Na2Al2Si3O10 (C2): calculated and measured properties

### Volume
| source | value | notes |
|---|---|---|
| lab | 12.96 Å³/atom | diffraction |
| r2SCAN | 15.11 Å³/atom | calculated |